cadmium zinc oxide CdZnO2 in #26 | B3LYP | calculated band gap 1.91 eV
10H-zinc sulphide in #186, -1.5% strain along the [11-20] axis, no transverse cell relaxation | r²SCAN | calculated band gap 2.74 eV; vs experimental value: unstrained ZnS (phase not stated): band gap = 3.7 eV (bulk)
intermetallic TiNb in #25 | BLYP | calculated band gap 0.00 eV
CdHfAs2O8 in #119, under biaxial strain of -2.4% in the (001) plane, other dimensions fixed | GGA-PBE | calculated band gap 2.93 eV
PbCdSeTe in #160 | RPBE | calculated band gap 0.30 eV
niobium tungsten molybdenum sulfide NbW2MoS8 in #156, under 4 GPa | rev-vdW-DF2 | calculated band gap 0.00 eV
TiSiGe in #12, (001)-plane biaxial strain: +1.2% | GGA-PBEsol | calculated band gap 0.00 eV
thallium arsenic selenide in #160 | r²SCAN | calculated band gap 1.01 eV; vs experimental value: band gap = 1.3 eV
vanadium cobalt silicide VCoSi in #216, under biaxial strain of +3% in the (001) plane, other dimensions fixed | TPSS | calculated band gap 0.57 eV
SnGeBi4Se8 in C2/m | PBE0 (remark: doubtful: the step to a band edge, which was taken from another method's bands, may not hold here) | calculated band gap 1.21 eV
scheelite-type hafnium germanate | r²SCAN | calculated band gap 4.94 eV
Na2LiGa3S3Se3 in #159 | rSCAN | calculated band gap 1.28 eV
nickel diarsenide in #15, under uniaxial strain of +3% in the [001] direction | r2SCANh (remark: doubtful: the step to a band edge, which was taken from another method's bands, may not hold here) | calculated band gap 0.94 eV; vs experimental value: unstrained NiAs2 (β, rammelsbergite, marcasite type, Pnnm): band gap = 0.05 eV (ceramic, thermal gap, approximate, from data at 400-500 K, resistivity vs temperature)
Ba2ScTaO6 in P4/mmm | HSE03 | calculated band gap 2.08 eV; vs experimental value: Ba2ScTaO6 (Fm-3m): band gap = 4.66 eV (powder, diffuse reflectance)
SiGe in #160, under biaxial strain of +1% in the (0001) plane, other dimensions fixed | GW (G0W0@PBE) | calculated band gap 0.87 eV; vs experimental value: Si0.5Ge0.5 (alloy, amorphous): optical gap = 1.43 eV (film, hydrogenated a-Si,Ge:H, about 50 at.% Ge, magnetron sputtered, Tauc plot)
Nb3Mo3CuAl in R3 | GGA-PBEsol | calculated band gap 0.00 eV
Li4TiCO6 in #5 | HSE | calculated band gap 6.08 eV
intermetallic RhCo4Ag in #174, (10-10)-plane biaxial strain: +3% | RPBE | calculated band gap 0.00 eV
potassium silver selenide KAg3Se2 in #12 | r2SCAN+D4 | calculated band gap 0.30 eV; vs experimental value: optical gap = 1.0 eV (roughly, an indirect gap, at an unstated temperature, by UV–vis spectroscopy)
tantalum niobium nitride TaNbN2 in #187, (0001)-plane biaxial strain: -2% | revPBE | calculated band gap 0.00 eV
IrAgCuAl9 in P4mm, +0.75% biaxial strain in the (001) plane | GGA-PBE | calculated band gap 0.00 eV
aluminum indium phosphide Al3InP4 in #215 | GW (G0W0@PBEsol) | calculated band gap 2.26 eV
Sn2ZrTiO4S2 in #107 | r²SCAN | calculated band gap 0.61 eV
c-zirconium dioxide | revPBE | calculated band gap 3.33 eV; vs experimental value: band gap = 5.8 eV (cubic fluorite, indirect)
α-quartz silica | GGA-PBEsol | calculated band gap 5.65 eV; vs experimental value: band gap = 8.9 eV (hexagonal, direct)
gallium(II) sulfide, nanosheet | HSE06@PBE | calculated band gap 3.24 eV
MoTiSTe3 in #156 | GGA-PBE | calculated band gap 0.00 eV
scandium lead bismuth oxide ScPb2BiO6 in #225 | r2SCAN+rVV10 | calculated band gap 2.25 eV
intermetallic CoNiCu2 in #156 | GGA-PBE | calculated band gap 0.00 eV
cesium germanium triiodide in #160, (11-20)-plane biaxial strain: -0.5% | HSE06@PBE | calculated band gap 1.00 eV; vs experimental value: unstrained CsGeI3 (R3m): band gap = 1.6 eV
PbAs2S4 in #62, under uniaxial strain of -1.5% in the [001] direction | HSE06@PBE | calculated band gap 1.36 eV
indium scandium aluminum nitride In3Sc2AlN6 in #157, lattice parameters set to In3AlGa2N6 values | PBE0 | calculated band gap 3.55 eV